Calculated properties

Task: estimate the DFT-PBEsol result for orthorhombic Na2CaCl4 in Cmmm, #65 (remark: without LO-TO splitting).
Answer: highest phonon wavenumber at q = 0 (without LO–TO splitting) 265 cm^-1

Q: What does hybrid DFT (HSE06) give for c-boron nitride ([110]–[001] shear strain: +0.75%) (remark: without LO-TO splitting)?
A: The highest phonon wavenumber at q = 0 (without LO–TO splitting) is 1093 cm^-1.
In the lab, unstrained BN (zinc blende (cubic), F-43m) shows a highest zone-centre phonon of 1056 cm⁻¹ (Raman scattering).

Task: estimate the SevenNet-0 (machine-learned potential) result for rhombohedral YRhH6 in R-3m, #166 (remark: without LO-TO splitting).
Answer: highest phonon wavenumber at q = 0 (without LO–TO splitting) 1790 cm^-1

Task: estimate the DFT-PBEsol result for rhombohedral ordered AlAs0.2Sb0.8 in R3m, #160 (uniaxial strain ε = +2% along [1-100]) (remark: without LO-TO splitting).
Answer: highest phonon wavenumber at q = 0 (without LO–TO splitting) 351 cm^-1

Task: estimate the DFT (r2SCAN) result for monoclinic Ag2Al2SeS3 in C2, #5 (remark: without LO-TO splitting).
Answer: highest phonon wavenumber at q = 0 (without LO–TO splitting) 438 cm^-1

Q: What does DFT-PBEsol give for Hg4SSe3 in P-4m2 (remark: without LO-TO splitting)?
A: The highest phonon wavenumber at q = 0 (without LO–TO splitting) is 230 cm^-1.

Task: estimate the DFT-PBEsol result for Hf4Ru in I4/m (at 6 GPa) (remark: without LO-TO splitting).
Answer: highest phonon wavenumber at q = 0 (without LO–TO splitting) 177 cm^-1

Q: What does hybrid DFT (HSE06) give for In3GaNAs3 in P3m1 (remark: without LO-TO splitting)?
A: The highest phonon wavenumber at q = 0 (without LO–TO splitting) is 514 cm^-1.

Task: estimate the hybrid DFT (HSE06) result for orthorhombic CoPtB2 in Amm2, #38 (lattice parameters set to CoNiB2 values) (remark: without LO-TO splitting).
Answer: highest phonon wavenumber at q = 0 (without LO–TO splitting) 875 cm^-1

Task: estimate the DFT-PBEsol result for VFe3 in Pm-3m (-0.5% uniaxial strain along [111]) (remark: doubtful; without LO-TO splitting).
Answer: highest phonon wavenumber at q = 0 (without LO–TO splitting) 333 cm^-1

Q: What does DFT (r2SCAN) give for α-PbO2-type germania (remark: without LO-TO splitting)?
A: The highest phonon wavenumber at q = 0 (without LO–TO splitting) is 821 cm^-1.
Measurements on GeO2 (rutile, P42/mnm) find a highest zone-centre phonon of 870 cm⁻¹ (single crystal, nonpolarized backscattering Raman).

Task: estimate the DFT-PBEsol result for tetragonal In2GaAlAs4 in I-42m, #121 (remark: without LO-TO splitting).
Answer: highest phonon wavenumber at q = 0 (without LO–TO splitting) 327 cm^-1